According to r2SCAN+rVV10, a neutral He_i center in SnSb4Se7 in P21/m (48-site supercell) has a theoretical maximum gap around the Fermi energy of 0.437 eV and a theoretical energy gap between occupied and unoccupied states of 0.437 eV.
According to HSE06+D3(BJ), a Te_Se center (site 1 of 2) in ε-InSe in P-6m2 (site fraction 1/16) has a theoretical maximum gap around the Fermi energy of 1.145 eV and a theoretical energy gap between occupied and unoccupied states of 1.145 eV. As measured, undoped InSe (P-6m2) has a band gap of 1.31 eV (4 K, near-band-edge photoluminescence peak).
At the DD-r2SCANH level, Te substituting for Sn in Sr2SnO4 in P42/ncm (1 in 4) (remark: doubtful) shows a theoretical maximum gap around the Fermi energy of 3.059 eV. In experiments on undoped Sr2SnO4 (Cmce), the optical gap is 4.6 eV (roughly, at an unstated temperature, by optical absorption).
At the HSE level, Hf substituting for Mg (site 2 of 2) in Mg2SiO4 in P-3m1 (1 in 12) shows a theoretical maximum gap around the Fermi energy of 5.646 eV and a theoretical energy gap between occupied and unoccupied states of 0.954 eV. Experimentally, undoped Mg2SiO4 (forsterite, Pnma) has a band gap of 8.7 eV (300 K, normal-incidence specular reflectance).
At the GGA-PBEsol level, a neutral P-on-Al antisite in In2AlP3 in C2221 (24-atom cell) shows a theoretical maximum gap around the Fermi energy of 0.327 eV and a theoretical energy gap between occupied and unoccupied states of 0.000 eV.
At the LDA+U level, scheelite-type HfGeO4 shows a theoretical maximum gap around the Fermi energy of 4.223 eV and a theoretical energy gap between occupied and unoccupied states of 4.223 eV.
According to r²SCAN, Au substituting for Ag in Mg2AgGaSe4 in I-42m (1 in 8) has a theoretical maximum gap around the Fermi energy of 1.740 eV and a theoretical energy gap between occupied and unoccupied states of 1.740 eV.
At the BLYP level, a neutral Ga vacancy (site 1 of 2) in Sc3Ga2Al3N8 in P3m1 (64-atom cell) (remark: doubtful: the moment doesn't fit the electron count, so bands are partly filled on this k-mesh) shows a theoretical maximum gap around the Fermi energy of 1.358 eV and a theoretical energy gap between occupied and unoccupied states of 0.000 eV.